Computed values

- Bi2Sb2Te3 (R-3m): HSE06 with spin-orbit coupling theoretical electronic band gap 0.00 eV
- PbCa2Te3 (No. 71): HSE06 theoretical electronic band gap 2.19 eV
- Ta3TiC (No. 31): r2SCAN theoretical electronic band gap 0.00 eV
- Os2Re2WC (No. 187): r2SCAN theoretical electronic band gap 0.00 eV
- PdTiS2 (P-3m1): r²SCAN+rVV10 theoretical electronic band gap 0.00 eV
- Y2(CN2)3 (C2/m): HSE06 theoretical electronic band gap 3.57 eV
- WCu3Se5 (No. 8): r²SCAN+rVV10 theoretical electronic band gap 0.00 eV
- RuAuO2 (No. 113): r2SCAN theoretical electronic band gap 0.00 eV
- Cr3Ir4MoO20 (P1): r2SCAN theoretical electronic band gap 0.00 eV
- NbFe2LiO6 (No. 60): HSE06 theoretical electronic band gap 3.29 eV
- ZrLu2O5 (No. 15): r2SCAN theoretical electronic band gap 4.62 eV
- Mo7Si3 (No. 26): r2SCAN theoretical electronic band gap 0.00 eV
- Mn3Ti3GeSi2 (No. 62): r2SCAN theoretical electronic band gap 0.00 eV
- BiGaO3 (Pcca): HSE06 theoretical electronic band gap 3.09 eV
- Au2TiSi (Pnma): r2SCAN theoretical electronic band gap 0.00 eV
- AlCu8Ni3Mn4 (No. 123): r2SCAN theoretical electronic band gap 0.00 eV
- ordered Ga0.5Al1.5O3 (No. 7): r2SCAN theoretical electronic band gap 5.68 eV; vs measured: Ga0.5Al1.5O3 (alloy, R-3c): band gap = 7.88 eV (film, XPS energy-loss onset)
- AuIrO2 (R-3m): r2SCAN theoretical electronic band gap 1.01 eV
- Ni2Mg5CaO8 (No. 139): r2SCAN theoretical electronic band gap 2.63 eV
- Zr2FeMnY2Ca2O12 (No. 9): r2SCAN theoretical electronic band gap 0.74 eV
- SnMo2O5 (P21/c): r²SCAN+rVV10 theoretical electronic band gap 0.00 eV
- Sr2La4Al5OsO18 (P-3): HSE06 theoretical electronic band gap 2.40 eV
- Ru2RhO6 (No. 60): r2SCAN theoretical electronic band gap 0.00 eV
- Co2NiP (I-4): r²SCAN+rVV10 theoretical electronic band gap 0.00 eV